With r2SCAN+SOC, we obtain for Ti3Co2Ir3 (P-62m) (-1.2% uniaxial strain along [0001]) a mean density of states in a window of roughly ±0.2 eV centred on EF of 0.923 states/eV per atom, a strain energy of 1.617 meV/atom and a uniaxial stress (tension positive) of -3.022 GPa. Calculations on NaLiCdTiO4 (I-4) (under biaxial strain of -1.5% in the (001) plane) with r2SCAN+D3(BJ) yield an average high-frequency dielectric constant of 3.372, a directionally averaged long-wavelength refractive index of 1.836 and a birefringence n∥ − n⊥ relative to the optic axis of 0.072. As measured, GaS (P63/mmc) has a volume of 21.57 Å³/atom (diffraction). Calculations on beta-GaS (P6_3/mmc) with LDA yield an average volume per atom of 20.5 Å3/atom. Calculations on BaPb3-type YAl3 with rSCAN yield a mean density of states in a window of roughly ±0.4 eV centred on EF of 0.321 states/eV per atom. With GGA-PBEsol, we obtain for Cs2BaSrF6 (Fm-3m) (remark: doubtful) a harmonic mean of the directional hole effective masses of 1.380 m₀. Measurements on unstrained Cs2NaAlF6 (R-3m) find a volume of 16.46 Å³/atom (diffraction). Calculations on cubic Cs2NaAlF6 (Fm-3m) (-2% biaxial strain in the (001) plane) with HSE yield an average volume per atom of 16.2 Å3/atom. With r²SCAN, we obtain for HfPtCuSi2 (I-4m2) a mean density of states in a window of roughly ±0.2 eV centred on EF of 0.227 states/eV per atom. Calculations on Y6MoO12 (R-3) (+1.5% shear strain between [11-20] and [1-100]) with r²SCAN (remark: without LO-TO splitting) yield a highest phonon wavenumber at q = 0 (without LO–TO splitting) of 761 cm^-1. As measured, VRh (P4/mmm) has a volume of 13.58 Å³/atom (diffraction). Calculations on VRh (Cmmm) with GGA-PBEsol yield an average volume per atom of 13.2 Å3/atom. Experimentally, GaSe (phase not stated) has a band gap of 2.13 eV (0 K). Calculations on GaSe (Fm-3m) with HSE yield a calculated bandgap of 0.00 eV. Calculations on Ta2Nb2W4B3C (Cm) with r2SCAN+D3(BJ)-ATM yield a mean density of states in a window of roughly ±0.4 eV centred on EF of 0.365 states/eV per atom and a formation energy referenced to the Pm phases of TaNbW2C2 and TaNbW2B2 of -0.504 meV/atom. Calculations on PoCl (C2/m) (+0.75% biaxial strain in the (001) plane) with r2SCAN+D3(BJ) yield a strain energy of 0.659 meV/atom and a direction-averaged in-plane stress σip (positive for tension) of 0.443 GPa. With mTASK, we obtain for LiTlO2 (P3m1) a harmonic mean of the directional hole effective masses of 1.084 m₀. Calculations on Cu3Au-type Ni3Sn (+0.8% [001] uniaxial strain) with PET-OMAD-S (machine-learned potential) yield a strain energy of 0.413 meV/atom and a uniaxial stress (tension positive) of 1.355 GPa. Calculations on HfZrGe2O8 (I-4m2) with mTASK yield a calculated bandgap of 6.43 eV. With r²SCAN, we obtain for NbRh2Cu (Fm-3m) an average volume per atom of 14.2 Å3/atom. With r²SCAN, we obtain for LaNiBi (F-43m) ([001]–[110] shear strain: +3.6%) a strain energy of 2.683 meV/atom and a stress in shear of 0.944 GPa. Calculations on AgGaPH (P3m1) (in the KGaPH lattice) with HSE yield a calculated smallest valence-to-conduction band gap at the same k-point of 1.511 eV. Calculations on MgPb3SnS5 (R3m) (-2.4% [0001] uniaxial strain) with r2SCAN+SOC yield an average volume per atom of 24.1 Å3/atom. Experiment gives AlAs (F-43m) a thermal conductivity of 84 W/(m K) (bulk, approximate value). Experiment gives AlAs (zincblende, F-43m) a thermal conductivity of 0.8 W/(cm K). With r²SCAN, we obtain for wurtzite AlAs (P6_3mc) a lowest zone-center optical phonon frequency (negative if imaginary) of 76.62 cm^-1, a Tr(κL)/3 at 300 K of 91.46 W m⁻¹ K⁻¹, an in-plane (⊥ c) lattice thermal conductivity at 300 K of 91.58 W m⁻¹ K⁻¹, a κph ∥ c at 300 K of 91.22 W m⁻¹ K⁻¹ and a Tr(κL)/3 at 300 K with zero isotopic mass variance of 91.46 W m⁻¹ K⁻¹. Calculations on CaZnAl (P-62m) with HSE yield an E_form of -0.26 eV/atom. Experimentally, BiTeCl (P63mc) has a formation enthalpy of -165.2 kJ/mol (298 K, from decomposition vapour pressure data). With LDA, we obtain for BiTeCl (P63mc) an E_form of -0.65 eV/atom. With r2SCAN+rVV10, we obtain for Sn3MgO4 (Amm2) an average volume per atom of 17.1 Å3/atom. With r²SCAN, we obtain for TaAu2Cu (P4mm) (remark: doubtful) a mean Fermi velocity ⟨vF⟩ of 4.883 10⁵ m/s.